Calculated properties

Ba3As2 in Pnma / r2SCAN+rVV10 / mean atomic volume 37.0 Å^3/atom
orthorhombic La5Sb4Te in No. 71 / DFT (r2SCAN) / mean atomic volume 35.1 Å^3/atom
alpha-lead tin fluoride in No. 129 / rev-vdW-DF2 / mean atomic volume 16.4 Å^3/atom
tetragonal YC2 in I4/mmm / r2SCAN+rVV10 / mean atomic volume 13.8 Å^3/atom [measured: volume = 13.95 Å³/atom (diffraction)]
triclinic AlSb2Se2Cl4 in No. 2 / r2SCAN+rVV10 / mean atomic volume 28.4 Å^3/atom
hexagonal Al3Ta2Hf2 in No. 191 / DFT (r2SCAN) / mean atomic volume 17.7 Å^3/atom
trigonal Sn4Zr8CN3 in No. 164 / DFT (r2SCAN) / mean atomic volume 17.5 Å^3/atom
cubic aluminum arsenide / hybrid DFT (HSE06) / mean atomic volume 23.0 Å^3/atom [measured: volume = 22.67 Å³/atom (diffraction)]